Computed values

1. GeSi13 [R3m], -2% biaxial strain in the (0001) plane: GFN1-xTB (tight binding) computed lowest direct bandgap 0.941 eV
2. tetragonal Cs2RbTaSe8 [I-42m]: HSE06@PBE computed bandgap 1.70 eV
3. Sr3HfTi2O9 [P4/mmm], +6.75% shear strain between [100] and [001]: MACE-MPA-0 (machine-learned potential) (remark: doubtful: the cells may differ in a second way, such as a distortion that only some of them made, so their differences needn't come from the stated change) E(ε) − E(0) 16.28 meV per atom
4. monoclinic PtCoSi [Pm], on the lattice of PtPdSi: RPBE magnetization M 0.36 μB per atom
5. rutile MgF2 [P4_2/mnm], +1% biaxial strain in the (001) plane: SevenNet-0 (machine-learned potential) E(ε) − E(0) 1.130 meV per atom, mean in-plane stress σ∥ (positive = tensile) 1.578 GPa
6. monoclinic PbSi2N4 [P2_1/m]: PBEsol average electron effective mass 0.40 mₑ
7. hcp Cd, at 4 GPa: PBE mean density of states in a window of roughly ±0.2 eV centred on EF 0.204 states/eV per atom, average vF 13.97 10⁵ m/s
8. tetragonal CdHgZn2Te4 [I-4]: PET-OMat-S (machine-learned potential) lowest optical-branch frequency at the BZ center (negative for an imaginary mode) 33.90 cm^-1
9. tetragonal CuS [P4_2/mmc], +1% biaxial strain in the (001) plane: revPBE mean density of states in a window of roughly ±0.2 eV centred on EF 0.423 states/eV per atom, average vF 5.824 10⁵ m/s, E(ε) − E(0) 1.015 meV per atom, mean in-plane stress σ∥ (positive = tensile) 0.838 GPa
10. Mn2PdZn [P4/mmm]: PBE mean density of states in a window of roughly ±0.4 eV centred on EF 0.774 states/eV per atom, highest spin magnetic moment among all atomic sites 3.532 μ_B
11. cassiterite (SnO2): HSE06@PBE computed lowest direct bandgap 3.008 eV [experiment: band gap 3.6 eV (tetragonal)]
12. tetragonal LiCuO [I4/mmm]: PBE volume per atom 11.7 Å³/atom [experiment: volume 11.50 Å³/atom (diffraction)]
13. orthorhombic HfNbTi2Si4 [Pmmm], -0.8% biaxial strain in the (100) plane: PBEsol length of lattice vector a 3.654 angstrom, lattice constant b 4.384 angstrom, unit-cell edge length c 7.527 angstrom, ρ_calc 6.603 g/cc, average nearest-neighbour interatomic distance 2.610 angstrom, shortest Hf–neighbor distance in the first coordination shell 2.673 angstrom
14. trigonal LaYSc2O6 [P-3m1]: PBE hole effective mass (harmonic mean over directions) 1.642 mₑ
15. rocksalt ZrN [Fm-3m]: LDA mean density of states in a window of roughly ±0.4 eV centred on EF 0.315 states/eV per atom
16. BiGe2SbTe5 [P3m1]: rev-vdW-DF2 hole effective mass (harmonic mean over directions) 0.061 mₑ